{"compound": "beta-CuCNS", "space_group": "P63mc, No. 186", "system": "-2.4% uniaxial strain parallel to [1-100]", "method": "WC", "remark": "doubtful", "uniaxial stress (+ tensile, − compressive) [GPa]": -1.067}
{"compound": "C6HBr2N3O6", "space_group": "C2", "system": "at 1.5 GPa", "method": "PBEsol+D3(BJ)", "calculated energy band gap [eV]": 2.30}
{"compound": "SnHgSeTe", "space_group": "I-4m2, No. 119", "method": "hybrid DFT (HSE06)", "calculated energy band gap [eV]": 0.00}
{"compound": "ScGeIO6", "space_group": "P312, No. 149", "method": "DFT (r2SCAN)", "remark": "doubtful: the cell's symmetry or starting geometry may have kept it from a lower structure", "calculated direct band gap [eV]": 1.715}
{"compound": "ZnSe", "space_group": "R3m", "method": "DFT (r2SCAN)", "cell volume per atom [Å³/atom]": 22.7, "expt.": "ZnSe (F-43m): volume 22.55 Å³/atom (diffraction)"}
{"compound": "LaNiGa3", "space_group": "I4mm, No. 107", "method": "DFT (PBEsol)", "N(E) within ~0.2 eV of EF [states/eV per atom]": 0.496}
{"compound": "Mg2Nb3O8", "space_group": "C2/m, No. 12", "method": "hybrid DFT (HSE06)", "remark": "doubtful: it includes the strain energy of another functional's geometry", "formation energy from the elements [eV/atom]": -2.66}
{"compound": "Ca2GdIn9", "space_group": "I4/mmm, No. 139", "method": "SevenNet-l3i5 (machine-learned potential)", "bulk modulus B [GPa]": 39}
{"compound": "Ru4Pd4Ni", "space_group": "I4/mmm", "method": "MACE-MPA-0 (machine-learned potential)", "G_Hill [GPa]": 95.07, "Hill-averaged Young's modulus [GPa]": 245.0, "c11 [GPa]": 321.9, "c12 [GPa]": 93.92, "c13 [GPa]": 152.6, "c33 [GPa]": 301.0}
{"compound": "ZrMo2SnSe8", "space_group": "P2/m, No. 10", "method": "rev-vdW-DF2", "calculated energy band gap [eV]": 0.00}
{"compound": "UPt2In", "space_group": "Fm-3m, No. 225", "method": "DFT (LDA)", "remark": "not the ground state", "cell volume per atom [Å³/atom]": 18.8}
{"compound": "BaTiO3", "space_group": "P21/m, No. 11", "method": "DFT (PBEsol)", "cell volume per atom [Å³/atom]": 18.8, "expt.": "BaTiO3 (R3m): volume 12.84 Å³/atom (diffraction)"}
{"compound": "CI2Se4", "space_group": "Pna21, No. 33", "method": "HSE06+D3", "maximum first-shell bond length around iodine [Å]": 2.833}
{"compound": "Ca2NiN2", "space_group": "I4/mmm, No. 139", "system": "[001]–[110] shear strain: +2.4%", "method": "HSEsol", "net spin moment [μB/atom]": 0.00}
{"compound": "CaFeOS", "space_group": "Cmc21, No. 36", "system": "fixed CaCoOS cell", "method": "DFT (PBEsol)", "net spin moment [μB/atom]": 0.00}
{"compound": "Fe2CrCSn", "space_group": "P4/mmm, No. 123", "system": "+2% (001) biaxial strain", "method": "DFT (r2SCAN)", "remark": "doubtful", "μ_orb of the most magnetic element [μ_B]": 0.050, "energy relative to the unstrained structure [meV atom⁻¹]": 10.40, "half-trace of the in-plane stress tensor (compression negative) [GPa]": 6.098}
{"compound": "Ta2Se5", "space_group": "Pmmn, No. 59", "method": "r2SCAN+D3(BJ)", "calculated energy band gap [eV]": 0.86}
{"compound": "Ti2SnS3Se3", "space_group": "P3m1, No. 156", "system": "-0.5% uniaxial strain parallel to [1-100]", "method": "r2SCAN+rVV10", "lattice parameter a [Å]": 3.557, "cell length c [Å]": 17.99, "volumetric mass density [g/cm^3]": 4.597, "⟨dNN⟩ [Å]": 2.524, "shortest Se–neighbor distance in the first coordination shell [Å]": 2.551, "maximum first-shell bond length around selenium [Å]": 2.583}
{"compound": "B2 FeSi", "system": "-1% uniaxial strain parallel to [001]", "method": "DFT (LDA)", "remark": "doubtful", "Fermi-surface average of vF [10⁵ m/s]": 1.779}
{"compound": "MgYAu2", "space_group": "P4/mmm, No. 123", "method": "DFT (r2SCAN)", "volumetric mass density [g/cm^3]": 10.34, "⟨dNN⟩ [Å]": 2.941, "lattice parameter a [Å]": 3.434, "cell length c [Å]": 6.906, "minimum Au–neighbor distance d_min [Å]": 2.900}
{"compound": "LaTaN2O", "space_group": "Fmmm, No. 69", "system": "-0.75% (001) biaxial strain", "method": "DFT (r2SCAN)", "cell volume per atom [Å³/atom]": 13.0}
{"compound": "GaBiSe2", "space_group": "R-3m, No. 166", "method": "MACE-MPA-0 (machine-learned potential)", "c44 [GPa]": 28.57, "isotropic Poisson ratio (VRH)": 0.299, "polycrystalline longitudinal elastic wave velocity vl [km s⁻¹]": 2.932, "transverse elastic wave velocity in the polycrystal [km s⁻¹]": 1.569, "ΘD (elastic) [K]": 172.8}
{"compound": "cubic HgTe", "space_group": "F-43m, No. 216", "system": "-2% (110) biaxial strain", "method": "DFT (r2SCAN)", "volumetric mass density [g/cm^3]": 7.821, "⟨dNN⟩ [Å]": 2.826, "shortest Te–neighbor distance in the first coordination shell [Å]": 2.826, "maximum first-shell bond length around tellurium [Å]": 2.835, "out-of-plane strain ε⊥ for the (110) orientation [%]": 1.909, "expt.": "unstrained HgTe (cubic, F-43m): density 8.09 g/cm³"}
{"compound": "Tl5AuO2Se", "space_group": "P4/mmm, No. 123", "system": "fixed Cs5AuO2Se cell", "method": "evGW0@r2SCAN", "calculated energy band gap [eV]": 0.21}
{"compound": "Ge9Si", "space_group": "I-4, No. 82", "method": "M06-2X", "calculated direct band gap [eV]": 3.451}
{"compound": "Ti2N2S", "space_group": "Cmc21", "system": "-1% uniaxial strain along [001]", "method": "DFT (r2SCAN)", "energy relative to the unstrained structure [meV atom⁻¹]": 0.448, "uniaxial stress (+ tensile, − compressive) [GPa]": -0.769}
{"compound": "Cd5NiO6", "space_group": "P31m, No. 157", "method": "DFT (PBEsol)", "cell volume per atom [Å³/atom]": 15.2}
{"compound": "Sr2Cu2SnGe3", "space_group": "Amm2, No. 38", "method": "PET-OMAD-S (machine-learned potential)", "cell volume per atom [Å³/atom]": 21.3}
{"compound": "C11H20N2O3", "space_group": "P1", "method": "SCAN0", "calculated direct band gap [eV]": 7.548}
{"compound": "TiFe3In2", "space_group": "P4/mmm, No. 123", "method": "r2SCAN-L", "remark": "doubtful", "N(E) within ~0.2 eV of EF [states/eV per atom]": 0.963, "spin polarization near EF [%]": -53.71, "largest local spin magnetic moment μ_spin [μ_B]": 2.497}
{"compound": "WRh3", "space_group": "P63/mmc, No. 194", "method": "PET-MAD-S 1.6 (machine-learned potential)", "formation energy from the elements [eV/atom]": -0.29}
{"compound": "LuNi3Si2", "space_group": "P6/mmm, No. 191", "system": "+0.5% (0001) biaxial strain", "method": "DFT (PBEsol)", "cell volume per atom [Å³/atom]": 13.4}